DFT results

According to r2SCAN+rVV10, BiScS$_{2}$ (P2$_{1}$/m) has a net spin moment of 0.00 μB/atom.
According to r²SCAN, Ni$_{4}$FeS$_{4}$ (P4mm) has a bulk modulus B of 70 GPa.
At the r²SCAN level, SrCo$_{6}$O$_{11}$ (P6$_{3}$/mmc) shows a modulus of rigidity of 111 GPa and a Young's modulus (Y) of 287 GPa.
At the r2SCAN+rVV10 level, In2AsTe3 (Immm) shows a volumetric mass density of 6.72 g/cm^3, an E$_{hull}$ (compound itself excluded from the hull) of 149 meV atom⁻¹, a cohesive energy E$_{c}$ of 2.84 eV per atom and an electronic DOS g(E$_{F}$) of 0.48 per eV per atom.
At the BEEF-vdW, on RPBE's structures level, the (010) facet of Ti$_{5}$Si$_{4}$ (Pnma) shows an adsorption energy ΔE_H calculated with the BEEF-vdW functional of -0.74 eV, a BEEF-vdW adsorption energy of OH of -1.73 eV and a BEEF-vdW adsorption energy difference E$_{ads}$(H) − E$_{ads}$(OH) of 0.99 eV.
According to r²SCAN, the (20$\bar{2}$1) facet of ErMgAu (P$\bar{6}$2m) has a surface energy of 1.17 J/m2.
At the r2SCAN+rVV10 level, EuRh$_{3}$B (Pm$\bar{3}$m) shows a cell volume per atom of 14.8 Å³/atom. Experiment gives EuRh3B (Pm-3m) a volume of 14.69 Å³/atom (diffraction).
According to r²SCAN, Tl$_{3}$GeF$_{7}$ (P4/mbm) has a cell volume per atom of 17.1 Å³/atom.
At the r2SCAN+rVV10 level, Hf$_{2}$TiO$_{6}$ (P4$_{2}$/mnm) shows a formation energy per atom of -3.65 eV per atom.
At the r²SCAN level, the (131) facet of Ir$_{5}$Pd (Cmmm) (remark: on (131), next to Ir) shows an activation barrier E$_{a}$ for H$_{2}$O(ads) dissociation calculated with the r2SCAN functional of 0.63 eV, a r2SCAN E$_{act}$ for surface dissociation of H$_{2}$O (gas-phase initial state) of 0.15 eV, an E$_{FS}$(H$_{2}$O dissociation, adjacent fragments, r²SCAN) of -0.32 eV and a r²SCAN transition state energy for dissociative chemisorption of H$_{2}$O of 0.153 eV.
According to r2SCAN+D4, AsSe$_{2}$ (C2) has a ΔE$_{vac}$ across an isolated layer of 0.00 eV.
According to r2SCAN+rVV10, ordered Hf$_{0.125}$Ti$_{0.875}$N (Fm$\bar{3}$m) has a net spin moment of 0.00 μB/atom.